Calculated properties

ZrGa2-type Al2Ti, -3% isotropic strain within the (100) plane by HSE03 (remark: without LO-TO splitting) -> ω_max(Γ) 389 1/cm
ScPO4 in Cmmm by HSE06 -> theoretical band gap 3.04 eV; vs experiment: ScPO4 (I41/amd): optical gap = 7.5 eV (powder, exciton peak in VUV luminescence excitation spectrum)
YNi2B2C in I4/mmm, +2.4% biaxial strain in the (100) plane, other dimensions held by PBEsol -> total EPC strength λ 0.731, electronic MFP λe (T = 300 K) 3.485 nm
Ga3InZn in Cm, monoclinic by PBEsol -> density of states within about 0.2 eV of the Fermi energy 0.369 states/eV per atom
PtNb in P4/mmm, tetragonal by LDA -> lowest optical phonon frequency at Γ (imaginary shown as negative) 145.2 1/cm
ordered Al0.25Ga0.75P0.5Sb0.5 in Pm, monoclinic by PBEsol -> isotropic aggregate VP 4.987 km s⁻¹, aggregate shear-wave velocity VS 2.842 km s⁻¹, ΘD (elastic) 325.6 K
Ga2ScYO4Se2 in I4mm, tetragonal by PBEsol (remark: doubtful) -> static k value 14.0
NiCuAl2 in Cm by SevenNet-0 (machine-learned potential) -> formation energy from the elements -0.44 eV/atom
BeCdHg2Te4 in I-4 by GAM -> aggregate shear-wave velocity VS 1.568 km s⁻¹, ΘD (elastic) 159.9 K
HfIn2MgO6 in R3, rhombohedral, under uniaxial strain of -1.5% in the [11-20] direction by SevenNet-l3i5 (machine-learned potential) -> V/N 12.4 Å3/atom
Cr6S in P-31m, trigonal by r²SCAN -> formation energy from the elements 0.61 eV/atom
GaPOTeSe2 in P1, triclinic by r²SCAN (remark: without LO-TO splitting) -> ω_max(Γ) 954 1/cm
NiCaOS in Cmc2_1, orthorhombic by r²SCAN -> V/N 15.7 Å3/atom
Ga2Al3P4As in Imm2 by GFN1-xTB (tight binding) -> Hill shear modulus 35.81 GPa, Young's modulus (Voigt–Reuss–Hill average) 91.37 GPa, ν (Hill average) 0.276, Vickers hardness (empirical model) 5.407 GPa, isotropic aggregate VP 6.024 km s⁻¹, aggregate shear-wave velocity VS 3.352 km s⁻¹
ScZn2LiSe4 in I-42m, tetragonal, under 0.5 GPa by HSE06 -> theoretical band gap 3.20 eV
IO2F in Cc, monoclinic, +2% isotropic strain within the (010) plane by r2SCAN+D3(BJ) (remark: doubtful: it relaxed to a cell whose proportions differ from the given one's by over 8%) -> lowest optical phonon frequency at Γ (imaginary shown as negative) 89.65 1/cm
Cu3HfSe2S2 in Cmm2, orthorhombic by HSEsol (remark: doubtful: it relaxed to a cell whose proportions differ from the given one's by over 8%) -> theoretical band gap 0.00 eV
tetragonal SiS2 in I-42d by r²SCAN -> a-axis length 5.543 angstrom, c 8.697 angstrom, ρ_calc 2.292 g/cm^3, nearest-neighbor distance averaged over all atoms 2.136 angstrom, Si–neighbour distance averaged over the 4 closest atoms 2.136 angstrom; vs experiment: a = 5.42, c = 8.718 Å (X-ray diffraction); SiS2 (Ibam): density = 2020 kg/m³ (298 K)
GeSi4C5 in I-4 by PBEsol -> V/N 10.6 Å3/atom
AlTiSb in P4/nmm, tetragonal by PET-OMat-S (machine-learned potential) (remark: without LO-TO splitting) -> ω_max(Γ) 311 1/cm
Ba3SrAg4S6 in Cm by PET-OMAD-S (machine-learned potential) -> formation energy from the elements -1.24 eV/atom
ordered K2S0.5Se0.5 in R-3m, rhombohedral by PBEsol -> orientationally averaged electronic relative permittivity εr,∞ 3.264, directionally averaged long-wavelength refractive index 1.807, ne − no -0.001
In2HgCu2Se3S2 in Cm, monoclinic by LDA (remark: doubtful: it includes the strain energy of another functional's geometry) -> mixing enthalpy with respect to Cm Cu2HgIn2S5 and Cm Cu2HgIn2Se5 0.051 meV atom⁻¹
GaNaCs2I4 in P2/m, monoclinic by HSE03 -> theoretical band gap 3.54 eV
Zn2SiO4 in Cmmm by r²SCAN (remark: doubtful) -> hole effective mass (harmonic mean over directions) 1.187 m₀
ZnPb5MgTe7 in R3m, rhombohedral by r2SCAN+rVV10 -> effective mass of electrons 0.57 m₀
Ge3Si2C in P3m1, trigonal, (10-10) plane strained biaxially by +1%, remaining dimensions unchanged by PBEsol -> density of states within about 0.2 eV of the Fermi energy 0.094 states/eV per atom, E_strained − E_unstrained 2.568 meV atom⁻¹, ⟨σ∥⟩ (tension positive) 2.227 GPa
Cu5Ir in R32, rhombohedral by r2SCAN+SOC -> density of states within about 0.2 eV of the Fermi energy 0.480 states/eV per atom
K2PtS2 in Cmc21 by PBEsol -> Hill shear modulus 15.87 GPa, Young's modulus (Voigt–Reuss–Hill average) 41.79 GPa, highest zone-center phonon frequency of the computed cell 351.9 1/cm, ν (Hill average) 0.317, isotropic aggregate VP 3.584 km s⁻¹, aggregate shear-wave velocity VS 1.857 km s⁻¹
Ba5Te3SSe in Cm by PBEsol -> theoretical band gap 1.46 eV
SrP2O6 in P-31m, trigonal by r²SCAN -> ρ_calc 4.168 g/cm^3, nearest-neighbor distance averaged over all atoms 1.795 angstrom, a-axis length 4.548 angstrom, c 5.461 angstrom, average Sr-site bond length (6 nearest neighbors) 2.491 angstrom; vs experiment: SrP2O6 (amorphous): density = 3.2 g/cm³
ordered CeMnSi0.25Ge0.75 in I4mm, tetragonal, under 20 GPa by PBEsol -> V/N 15.9 Å3/atom